Compound, Symmetry, Case, Theory, Remark, Result, experimental value
In5PAs3Sb, R3m, -, PBEsol, -, cell length a 4.337 Å; length of lattice vector c 53.22 Å; density 5.468 g/cm3; avg. NN distance r_NN 2.628 Å; shortest nearest-neighbor distance 2.555 Å, -
HfSiO4, "F-43m, cubic", "In_Si, 1 in 4", PBE, -, cell length a 8.513 Å; average distance from the dopant site to its 4 nearest neighbors 2.010 Å; relative variation of the volume per atom 8.151 %, -
In6TeSe3S2, -, "P_S in a sheet, 1 in 6", PBEsol, -, cell length a 6.952 Å; thickness between the outermost atoms 5.511 Å; average distance from the dopant site to its 3 nearest neighbors 2.516 Å; relative variation of the area per atom 1.011 %, -
InN, -, -, PBE, -, cell length a 3.573 Å; length of lattice vector c 5.777 Å, "a = 3.538, c = 5.703 Å (wurtzite)"
L12 MnZn3, "Pm-3m, cubic", -, PBE, not the ground state, cell length a 3.816 Å, "a = 3.86 Å (α, L1_2, below 320 C)"
tetragonal LaOCl, "P4/nmm, tetragonal", -, PBEsol, -, cell length a 4.076 Å; length of lattice vector c 6.843 Å; density 5.560 g/cm3; avg. NN distance r_NN 2.615 Å; shortest nearest-neighbor distance 2.370 Å, "a = 4.113, c = 6.871 Å (PbFCl type, X-ray diffraction), density = 5.41 g/cm³"
Y2ScInN4, "R-3m, rhombohedral", -, PBEsol, -, cell length a 3.354 Å; length of lattice vector c 32.17 Å, -
Ga3AlAs4, "P-42m, tetragonal", "Fe_Ga (site 2 of 2), under -1.2% of biaxial strain in the (001) plane, 1 in 12", r2SCAN, -, cell length a 5.612 Å; length of lattice vector c 5.721 Å; average distance from the dopant site to its 4 nearest neighbors 2.425 Å; relative variation of the volume per atom 0.010 %, -
tetragonal HfO2, -, "F_O, under -3% of biaxial strain in the (001) plane, 6.25% F", PBE, -, cell length a 3.481 Å; length of lattice vector c 5.348 Å; average distance from the dopant site to its 2 nearest neighbors 2.081 Å; relative variation of the volume per atom 0.111 %, -
In2GaAl2Sb5, Cm, "Hg substituting for In (site 1 of 2), 16.7% Hg", r2SCAN, -, cell length a 14.82 Å; cell length b 4.438 Å; length of lattice vector c 10.94 Å; average distance from the dopant site to its 4 nearest neighbors 2.788 Å; relative variation of the volume per atom -0.370 %, -
TiNbCuAl5, "P4/mmm, tetragonal", -, r2SCAN, -, cell length a 3.798 Å; length of lattice vector c 8.559 Å, -
PtPdSi2, "P21/m, monoclinic", "Au_Pd, under -3% of biaxial strain in the (010) plane (on the ordered crystal's own axes), 1 in 8", PBEsol, -, cell length a 5.376 Å; cell length b 3.714 Å; length of lattice vector c 5.799 Å; average distance from the dopant site to its 10 nearest neighbors 2.668 Å; relative variation of the volume per atom 0.758 %, -
ScZnInO4, "R3m, rhombohedral", "Ge_In, 1 in 4", PBEsol, -, cell length a 3.383 Å; length of lattice vector c 26.36 Å; average distance from the dopant site to its 6 nearest neighbors 2.008 Å; relative variation of the volume per atom -1.267 %, -
HfTi3Si4, "Pm, monoclinic", "Ta_Hf, 1 in 4", PBEsol, -, cell length a 5.020 Å; cell length b 3.651 Å; length of lattice vector c 6.529 Å; average distance from the dopant site to its 7 nearest neighbors 2.647 Å; relative variation of the volume per atom -0.871 %, -
fluorite-type CoSi2, Fm-3m, -, PBEsol, -, cell length a 5.313 Å; density 5.098 g/cm3; avg. NN distance r_NN 2.301 Å; shortest nearest-neighbor distance 2.301 Å, "a = 5.376 Å (fluorite type), density = 4.94 g/cm³ (fluorite, pycnometry)"
SnPS3, "Pc, monoclinic", "Al_Sn (9-fold site), 25% Al", r2SCAN+rVV10, -, cell length a 6.432 Å; cell length b 7.480 Å; length of lattice vector c 11.49 Å; average distance from the dopant site to its 9 nearest neighbors 2.956 Å; relative variation of the volume per atom 2.417 %, -